DFT results

Formula, Symmetry, Case, Functional, Calculated band gap [eV], measured
orthorhombic Ge3Si2C, #44, +3% uniaxial strain along [001], GGA-PBE, 0.00, -
ScBiO3, Cc, -3.6% biaxial strain in the (100) plane, HSE03, 3.29, -
monoclinic Y2HfGeO7, #8, at 5 GPa, DFT-LDA, 2.28, -
2H-MoTe2, P63/mmc, "+1.5% biaxial strain in the (0001) plane, other dimensions held", HSE06@PBE, 1.07, "unstrained MoTe2 (P63/mmc): band gap 1.0 eV (indirect, bulk)"
orthorhombic KBiHf2O6, #38, started as Cm, HSE06@PBE, 5.10, -
LuAlTa2O8, P2, -, mBJ, 5.05, -
orthorhombic sodium tellurite, #28, -, GGA-PBE, 2.42, -
Sc2GaN3, P-3m1, on the lattice of Sc2InN3, GW (G0W0 from PBE), 1.85, -
hexagonal WMo3N4, #187, -, WC, 0.00, -
PbSiGe2, P3m1, "-3% biaxial strain in the (11-20) plane, other dimensions held", GGA-PBEsol, 0.00, -
monoclinic WMoS2Se2, #8, -1% biaxial strain in the (100) plane, PBE0@PBE, 1.93, "WMoS2Se2 (alloy, P63/mmc): optical gap 1.74 eV (nanostructure, UV-Vis absorbance)"
Sn2GeSiO8, Cmm2, -1% biaxial strain in the (001) plane, HSE06@PBE, 3.03, -
trigonal NiCuAl2, #156, -, GGA-PBE, 0.00, -
cubic PtNiAuZn, #216, -, GGA-PBE, 0.00, -
Ge3Si5, Cm, "+3% uniaxial strain along [100], other dimensions held", GFN1-xTB (tight binding), 0.20, -
Ti4C3N, Pm-3m, -1.5% uniaxial strain along [001], PBE+D2, 0.00, -